Within AM05, TiNbCN in P-3m1, No. 164 is found to have a density of electronic states g(E) within roughly 0.2 eV on either side of the Fermi level of 0.378 states/eV per atom.

niobium pentoxide (Nb2O5) in C2/m, No. 12 was studied in r²SCAN (remark: doubtful: a label or description may not fit the structure that was computed), where its volume equals 17.2 Å³/atom. Experimentally, it has a volume of 14.64 Å³/atom (diffraction).

CdHg5S4Te2 in P3m1, No. 156 (uniaxial [11-20] strain of +2%) was studied in r²SCAN (remark: without LO-TO splitting), where its highest phonon wavenumber at q = 0 (without LO–TO splitting) equals 272 1/cm.

HfSnO in P3m1 was studied in LDA, where its density of electronic states g(E) within roughly 0.2 eV on either side of the Fermi level equals 0.299 states/eV per atom and its average v_F equals 6.855 10⁵ m/s.

Within AM05, HfV3N2 in Amm2, No. 38 (in the unit cell of HfZr3N2) is found to have a calculated electronic band gap of 0.00 eV.

Within optB86b-vdW, TaCoGe in P63mc is found to have a calculated electronic band gap of 0.00 eV.

Within PET-OMat-S (machine-learned potential), VNi2Si2 in I4/mmm, No. 139 is found to have a C44 of 50.95 GPa and a polycrystalline Poisson's ratio ν (Hill average) of 0.376.

MgPtPd2 in P4/mmm, No. 123 was studied in optB88-vdW, where its E_form equals -0.49 eV atom⁻¹.